GGA-PBEsol gives Rb2TeO3 (C2/m) (+2% biaxial strain in the (010) plane) an average volume per atom of 24 Å3/atom. In experiments on unstrained Rb2TeO3 (C2/m), the volume is 22.73 Å³/atom (diffraction). GGA-PBE gives Cr3Ge (Pm-3n) (-3% uniaxial strain along [110]) an average volume per atom of 12 Å3/atom. r²SCAN gives gold monobromide (AuBr) (Fm-3m) an average volume per atom of 24 Å3/atom. In experiments on AuBr (I41/amd), the volume is 27.85 Å³/atom (diffraction). PBE+D3(BJ) gives orthorhombic bismuth(III) selenide (Pnma) an average volume per atom of 27 Å3/atom. Experimentally, it has a volume of 28.11 Å³/atom (diffraction). EAM (force field) gives CoFe2Ni4Pt (Pmmm) an average volume per atom of 11 Å3/atom. r²SCAN gives CdTe2Zn (P-4m2) (uniaxial [100] strain of -1.5%) an average volume per atom of 31 Å3/atom. GGA-PBEsol predicts that HfZr2N3 (Cmcm) (-2% biaxial strain in the (001) plane) has an average volume per atom of 11 Å3/atom. rev-vdW-DF2 predicts that ReTe2 (R3m) has an average volume per atom of 26 Å3/atom. PET-MAD-S 1.6 (machine-learned potential) predicts that B2InSb3 (Imm2) has an average volume per atom of 22 Å3/atom. GGA-PBE gives AgF2Li (R-3m) (uniaxial [1-100] strain of -3%) an average volume per atom of 12 Å3/atom. PET-OMAD-S (machine-learned potential) gives Hf2N3Ti (C2/m) an average volume per atom of 11 Å3/atom. MACE-MPA-0 (machine-learned potential) predicts that LiNb2O5 (Cmmm) (uniaxial [010] strain of +0.75%) has an average volume per atom of 13 Å3/atom.